trigonal Zr<sub>4</sub>Nb<sub>2</sub>C<sub>3</sub>N<sub>3</sub> [P-3m1] by PBEsol -> a-axis length 3.211 Å, lattice parameter c 15.75 Å
CoAgCu [P3m1], Mn substituting for Co, 1 in 9 by PBEsol (remark: not the ground state) -> a-axis length 2.649 Å, lattice parameter c 6.471 Å, ⟨d<sub>NN</sub>⟩ (dopant site, 12-fold coordination) 2.677 Å, relative change in volume per atom 0.925 %
monoclinic intermetallic SrHf<sub>5</sub> [P2/m] by r2SCAN -> a-axis length 6.130 Å, b lattice parameter 3.179 Å, lattice parameter c 7.807 Å, volumetric mass density 10.76 g/cm³, mean nearest-neighbour distance 3.055 Å, cell angle beta (conventional cell) 96.17 deg
indium monotelluride, 2D sheet by PBE -> a-axis length 4.365 Å, b lattice parameter 11.44 Å, mean nearest-neighbour distance 2.847 Å, z<sub>max</sub> − z<sub>min</sub> of the atomic positions 3.752 Å, average nearest-neighbor distance around Te (CN = 3) 2.895 Å
cubic indium gallium phosphide In<sub>3</sub>GaP<sub>4</sub> [P-43m], lead replacing gallium, 1 in 4 by r2SCAN -> a-axis length 5.847 Å, ⟨d<sub>NN</sub>⟩ (dopant site, 4-fold coordination) 2.714 Å, relative change in volume per atom 2.981 %
monoclinic Ti<sub>2</sub>GeSi<sub>3</sub> [C2] by PBE -> a-axis length 4.871 Å, b lattice parameter 8.364 Å, lattice parameter c 4.952 Å, cell angle beta (conventional cell) 119.4 deg
trigonal tin germanide SnGe<sub>2</sub> [P3m1], aluminum replacing germanium (next to 4 Sn), 1 in 16 by r2SCAN -> a-axis length 4.230 Å, lattice parameter c 10.42 Å, ⟨d<sub>NN</sub>⟩ (dopant site, 4-fold coordination) 2.620 Å, relative change in volume per atom 0.303 %
Ge3Si3N8 [Imm2], Sb substituting for Si (6-fold site), 1 in 6 by PBE -> a-axis length 5.804 Å, b lattice parameter 5.777 Å, lattice parameter c 8.191 Å, ⟨d<sub>NN</sub>⟩ (dopant site, 6-fold coordination) 2.102 Å, relative change in volume per atom 5.317 %
Au3Cu5Sn8 [P2/m], Ga substituting for Sn (site 3 of 4), 6.25% Ga by r2SCAN -> a-axis length 5.216 Å, b lattice parameter 4.188 Å, lattice parameter c 14.59 Å, ⟨d<sub>NN</sub>⟩ (dopant site, 6-fold coordination) 2.685 Å, relative change in volume per atom -1.216 %
SiC [I-4m2], under +1% of biaxial strain in the (001) plane by PBE -> a-axis length 3.133 Å, lattice parameter c 4.345 Å
hexagonal magnesium aluminum boride MgAl<sub>3</sub>B<sub>8</sub> [P6/mmm], carbon replacing boron (site 2 of 2), 12.5% C by PBE -> a-axis length 2.988 Å, lattice parameter c 14.09 Å, ⟨d<sub>NN</sub>⟩ (dopant site, 3-fold coordination) 1.747 Å, relative change in volume per atom 3.210 %
trigonal titanium tin sulfide TiSnS<sub>4</sub> [P3m1], vanadium replacing tin, 1 in 4 by PBE+D3(BJ) -> a-axis length 3.500 Å, lattice parameter c 11.32 Å, ⟨d<sub>NN</sub>⟩ (dopant site, 6-fold coordination) 2.394 Å, relative change in volume per atom -3.104 %
TiNbO4 [I-4m2] by PBE -> a-axis length 3.924 Å, lattice parameter c 9.799 Å, volumetric mass density 4.507 g/cm³, mean nearest-neighbour distance 2.006 Å, minimum distance between any two atoms 2.004 Å
L10 NiCu [P4/mmm], Mn substituting for Cu, 1 in 16 by PBE -> a-axis length 2.519 Å, lattice parameter c 3.570 Å, ⟨d<sub>NN</sub>⟩ (dopant site, 12-fold coordination) 2.521 Å, relative change in volume per atom 0.153 %
trigonal Si<sub>2</sub>CGe [P3m1] by PBEsol -> a-axis length 3.420 Å, lattice parameter c 5.923 Å
orthorhombic strontium tin sulfide SrSnS<sub>3</sub> [Pnma], lead replacing tin, 1 in 8 by PBEsol -> a-axis length 8.090 Å, b lattice parameter 3.889 Å, lattice parameter c 14.16 Å, ⟨d<sub>NN</sub>⟩ (dopant site, 6-fold coordination) 2.692 Å, relative change in volume per atom 0.586 %
WVS2Se2 [No. 156] by r²SCAN+D3(BJ) -> a-axis length 3.239 Å, lattice parameter c 12.54 Å
NbWTe4 [P-6m2], Ta substituting for Nb, 25% Ta by rev-vdW-DF2 (remark: doubtful: the cells may differ in a second way, such as a distortion that only some of them made, so their differences needn't come from the stated change) -> a-axis length 3.601 Å, lattice parameter c 13.94 Å, ⟨d<sub>NN</sub>⟩ (dopant site, 6-fold coordination) 2.781 Å, relative change in volume per atom 0.344 %
Si4C3Ge [Pm], Ga substituting for Si (next to 4 C), 1 in 16 by PBEsol -> a-axis length 5.461 Å, b lattice parameter 3.181 Å, lattice parameter c 5.783 Å, ⟨d<sub>NN</sub>⟩ (dopant site, 4-fold coordination) 2.108 Å, relative change in volume per atom 0.888 %
trigonal tantalum niobium carbide TaNbC [P3m1], phosphorus replacing carbon, 1 in 9 by PBEsol -> a-axis length 3.138 Å, lattice parameter c 4.953 Å, ⟨d<sub>NN</sub>⟩ (dopant site, 6-fold coordination) 2.327 Å, relative change in volume per atom 2.837 %
GaS, sheet by PBEsol -> a-axis length 3.594 Å, z<sub>max</sub> − z<sub>min</sub> of the atomic positions 4.641 Å
4H-gallium selenide, zinc replacing gallium (site 4 of 4), 1 in 24 by PBE+D3(BJ) -> a-axis length 3.792 Å, lattice parameter c 31.40 Å, ⟨d<sub>NN</sub>⟩ (dopant site, 4-fold coordination) 2.444 Å, relative change in volume per atom -0.799 %
1T-titanium diselenide by PBE+D3(BJ) -> a-axis length 3.482 Å, lattice parameter c 5.845 Å, volumetric mass density 5.569 g/cm³, mean nearest-neighbour distance 2.541 Å, mean layer spacing 5.845 Å [measured: a = 3.537, c = 6.007 Å (1T, powder), density = 5.26 g/cm³ (hexagonal)]
monoclinic magnesium beryllium oxide MgBe<sub>3</sub>O<sub>4</sub> [Cm] by PBE -> a-axis length 10.43 Å, b lattice parameter 2.855 Å, lattice parameter c 5.007 Å
CdZnSn2Sb4 [I-4], Ta substituting for Sn (site 2 of 2), 1 in 8 by PBE -> a-axis length 6.509 Å, lattice parameter c 12.91 Å, ⟨d<sub>NN</sub>⟩ (dopant site, 4-fold coordination) 2.714 Å, relative change in volume per atom -0.765 %
rhombohedral WSTe [R3m] by PBE+D3(BJ) -> a-axis length 3.324 Å, lattice parameter c 19.13 Å, volumetric mass density 9.344 g/cm³, mean nearest-neighbour distance 2.523 Å, mean layer spacing 6.378 Å
rhombohedral cadmium zinc sulfide CdZnS<sub>2</sub> [R3m] by PBEsol -> a-axis length 3.938 Å, lattice parameter c 39.22 Å
rhombohedral cadmium zinc telluride CdZnTe<sub>2</sub> [R3m] by PBE -> a-axis length 4.518 Å, lattice parameter c 22.27 Å
hexagonal scandium gold germanide ScAuGe [P6<sub>3</sub>mc], indium replacing gold, 1 in 12 by PBE -> a-axis length 4.401 Å, lattice parameter c 6.862 Å, ⟨d<sub>NN</sub>⟩ (dopant site, 7-fold coordination) 2.872 Å, relative change in volume per atom 0.853 %
Ga2Al2SbAs3 [C2], Cd substituting for Al (next to 4 As), 1 in 12 by PBEsol -> a-axis length 8.216 Å, b lattice parameter 11.64 Å, lattice parameter c 4.078 Å, ⟨d<sub>NN</sub>⟩ (dopant site, 4-fold coordination) 2.616 Å, relative change in volume per atom 0.575 %
rhombohedral LaYAlGaO<sub>6</sub> [R3] by PBE -> a-axis length 5.456 Å, lattice parameter c 13.22 Å
trigonal gallium aluminum phosphide Ga<sub>2</sub>AlP<sub>3</sub> [P3m1], lead replacing gallium (site 3 of 4), 1 in 12 by PBEsol -> a-axis length 3.884 Å, lattice parameter c 19.04 Å, ⟨d<sub>NN</sub>⟩ (dopant site, 4-fold coordination) 2.651 Å, relative change in volume per atom 2.411 %